According to r2SCAN+U, NiCrO4 (Cmcm) has a volume per atom of 11.6 Å³/atom. When NiCrO4 (Cmcm) is measured, the volume is 11.51 Å³/atom (diffraction).
According to r²SCAN, Sr4Ga11Ge12 (Pm-3n) has a volume per atom of 22.9 Å³/atom.